First-principles data

With r2SCAN, we obtain for the Ta<sub>Ti</sub> defect (next to 6 Al and 8 Ti) in Al<sub>2</sub>Ti<sub>3</sub> [R-3m, rhombohedral] (1/21 substitution) a lattice parameter a of 4.483 Å, a c-axis length of 14.22 Å, an average distance from the impurity site to the 14 nearest atoms of 2.979 Å and a lattice volume change on a per-atom basis of -0.044 %.

Calculations on HgPb<sub>2</sub>Sn<sub>3</sub>Te<sub>6</sub> [P-1, triclinic] with r2SCAN yield a lattice parameter a of 4.516 Å, a lattice parameter b of 8.927 Å and a c-axis length of 10.18 Å.

Calculations on the Se<sub>S</sub> defect (3-fold site) in Hf<sub>5</sub>S<sub>8</sub> [R-3m, rhombohedral] (1/16 substitution) with r2SCAN yield a lattice parameter a of 7.182 Å, a c-axis length of 17.75 Å, an average distance from the impurity site to the 3 nearest atoms of 2.636 Å and a lattice volume change on a per-atom basis of 0.479 %.

Calculations on LiInP2O7 [P21] with HSE06 yield a lattice parameter a of 4.954 Å, a lattice parameter b of 8.508 Å and a c-axis length of 7.088 Å.

Calculations on B<sub>2</sub>Ir<sub>5</sub>Sc<sub>2</sub>V [P4/mbm, tetragonal] with r2SCAN yield a lattice parameter a of 9.362 Å and a c-axis length of 3.070 Å. As measured, it has a = 9.29, c = 3.116 Å (X-ray diffraction).

Calculations on the Ru<sub>Ir</sub> defect in BaGa<sub>9</sub>Ir<sub>2</sub> [P6/mmm, hexagonal] (1/4 substitution) with r2SCAN yield a lattice parameter a of 8.162 Å, a c-axis length of 3.979 Å, an average distance from the impurity site to the 3 nearest atoms of 2.344 Å and a lattice volume change on a per-atom basis of -0.403 %.

Calculations on Sr2IrN2 [I4/mmm] with r2SCAN yield a lattice parameter a of 3.904 Å, a c-axis length of 12.51 Å, a volumetric mass density of 6.888 g/cm^3, an average nearest-neighbor distance of 2.149 Å and a minimum interatomic distance of 1.845 Å.

Calculations on WSnS4 [P-3m1] with r2SCAN+D3(BJ) yield a lattice parameter a of 3.366 Å and a c-axis length of 24.63 Å.

Calculations on Al<sub>4</sub>Ga<sub>2</sub>LaPd [P4/mmm, tetragonal] with r2SCAN yield a lattice parameter a of 4.289 Å and a c-axis length of 8.191 Å.

Calculations on Cu<sub>2</sub>MgSe<sub>4</sub>Sn [Pmn2<sub>1</sub>, orthorhombic] with r2SCAN yield a lattice parameter a of 8.168 Å, a lattice parameter b of 7.025 Å and a c-axis length of 6.702 Å.

Calculations on the Li<sub>Ag</sub> defect (site 3 of 3) in Ag<sub>5</sub>Cu<sub>2</sub> [I4/mmm, tetragonal] (1/25 substitution) with r2SCAN yield a lattice parameter a of 2.872 Å, a c-axis length of 26.36 Å, an average distance from the impurity site to the 12 nearest atoms of 2.874 Å and a lattice volume change on a per-atom basis of -0.519 %.

With r2SCAN, we obtain for ordered Mg<sub>0.75</sub>Zn<sub>0.25</sub>Ga [P-1, triclinic] a lattice parameter a of 3.096 Å, a lattice parameter b of 5.521 Å and a c-axis length of 9.247 Å.

With PBEsol, we obtain for the Au<sub>Rh</sub> defect in NiPdRhZr [Pmmm, orthorhombic] (1/8 substitution) a lattice parameter a of 3.839 Å, a lattice parameter b of 3.841 Å, a c-axis length of 3.943 Å, an average distance from the impurity site to the 12 nearest atoms of 2.769 Å and a lattice volume change on a per-atom basis of 0.733 %.

With r2SCAN, we obtain for KMg<sub>4</sub>Sb<sub>3</sub> [P4/mmm, tetragonal] a lattice parameter a of 4.698 Å and a c-axis length of 11.13 Å.

Calculations on CuPtZr<sub>4</sub> [P4/mmm, tetragonal] with r2SCAN yield a lattice parameter a of 3.309 Å and a c-axis length of 10.81 Å.

Calculations on Bi substituting for Zn in Ti2ZnN [P63/mmc] (1 in 8) with r2SCAN yield a lattice parameter a of 3.016 Å, a c-axis length of 13.42 Å, an average distance from the impurity site to the 12 nearest atoms of 2.950 Å and a lattice volume change on a per-atom basis of 1.642 %.

Calculations on AlAsGa<sub>5</sub>P<sub>5</sub> [P1, triclinic] with r2SCAN yield a lattice parameter a of 3.873 Å, a lattice parameter b of 6.819 Å and a c-axis length of 10.25 Å.

With HSE06, we obtain for the Fe<sub>V</sub> defect in O<sub>8</sub>V<sub>2</sub>Zn<sub>3</sub> [Cmce, orthorhombic] (1/4 substitution) a lattice parameter a of 6.117 Å, a lattice parameter b of 11.56 Å, a c-axis length of 8.236 Å, an average distance from the impurity site to the 4 nearest atoms of 1.718 Å and a lattice volume change on a per-atom basis of 0.087 %.

Calculations on W4Mo5 [I4/mmm] with r2SCAN yield a lattice parameter a of 9.471 Å and a c-axis length of 3.162 Å.

Calculations on the Pb<sub>Ge</sub> defect in CaIrO3-type GeMgO<sub>3</sub> (1/6 substitution) with HSE06 yield a lattice parameter a of 2.871 Å, a lattice parameter b of 9.535 Å, a c-axis length of 7.098 Å, an average distance from the impurity site to the 6 nearest atoms of 2.121 Å and a lattice volume change on a per-atom basis of 7.159 %.

With r2SCAN, we obtain for Ge substituting for Al in Mo5RuAl2 [P-4m2] (1 in 8) a lattice parameter a of 4.913 Å, a c-axis length of 4.939 Å, an average distance from the impurity site to the 12 nearest atoms of 2.752 Å and a lattice volume change on a per-atom basis of -0.060 %.

Calculations on the Pd<sub>Cu</sub> defect (site 1 of 3) in Cu<sub>3</sub>NiSi<sub>4</sub>Zr<sub>2</sub> [P-4m2, tetragonal] (1/12 substitution) with r2SCAN yield a lattice parameter a of 3.756 Å, a c-axis length of 10.04 Å, an average distance from the impurity site to the 4 nearest atoms of 2.325 Å and a lattice volume change on a per-atom basis of 0.817 %.

With r2SCAN+D3(BJ), we obtain for S<sub>10</sub>Sn<sub>3</sub>V<sub>2</sub> [C2/m, monoclinic] a lattice parameter a of 21.44 Å, a lattice parameter b of 3.519 Å, a c-axis length of 8.591 Å, a volumetric mass density of 4.122 g/cm^3, an average nearest-neighbor distance of 2.444 Å and a β (conventional cell) of 104.6 degrees.

Calculations on Al<sub>2</sub>GeMgN<sub>4</sub> [I-42m, tetragonal] with r2SCAN yield a lattice parameter a of 4.501 Å, a c-axis length of 8.716 Å, a volumetric mass density of 3.891 g/cm^3, an average nearest-neighbor distance of 1.900 Å and a minimum interatomic distance of 1.868 Å.

Calculations on Pd<sub>3</sub>Ti [I4/mmm, tetragonal] with r2SCAN yield a lattice parameter a of 3.905 Å and a c-axis length of 7.784 Å.

With r2SCAN, we obtain for Au substituting for Zn in ZnWO4 [P2/c] (1 in 4) a lattice parameter a of 4.743 Å, a lattice parameter b of 5.906 Å, a c-axis length of 4.921 Å, an average distance from the impurity site to the 6 nearest atoms of 2.245 Å and a lattice volume change on a per-atom basis of 4.786 %.

With PBEsol, we obtain for the Sn<sub>P</sub> defect (next to 4 Ga) in Al<sub>2</sub>Ga<sub>4</sub>N<sub>3</sub>P<sub>3</sub> [P2, monoclinic] (1/6 substitution) a lattice parameter a of 4.917 Å, a lattice parameter b of 5.189 Å, a c-axis length of 7.915 Å, an average distance from the impurity site to the 4 nearest atoms of 2.520 Å and a lattice volume change on a per-atom basis of 2.261 %.

With r2SCAN, we obtain for Rh<sub>3</sub>Zn<sub>2</sub>Zr [P-3m1, trigonal] a lattice parameter a of 4.369 Å and a c-axis length of 10.65 Å.

Calculations on AgPt<sub>2</sub> [P3, trigonal] with r2SCAN yield a lattice parameter a of 5.600 Å and a c-axis length of 6.973 Å.

Calculations on the Hf<sub>Sc</sub> defect in CoScZnZr [F-43m, cubic] (1/8 substitution) with r2SCAN yield a lattice parameter a of 6.522 Å and a lattice volume change on a per-atom basis of 2.989 %.

With PBEsol, we obtain for Cs4RbKAs2 [P-6m2] a lattice parameter a of 5.966 Å, a c-axis length of 11.28 Å, a volumetric mass density of 3.848 g/cm^3, an average nearest-neighbor distance of 3.601 Å and an average distance d<sub>avg</sub> from K to the 3 nearest atoms of 3.445 Å.

Calculations on Cu<sub>6</sub>GaMn [Amm2, orthorhombic] with r2SCAN yield a lattice parameter a of 4.238 Å, a lattice parameter b of 5.146 Å and a c-axis length of 8.975 Å.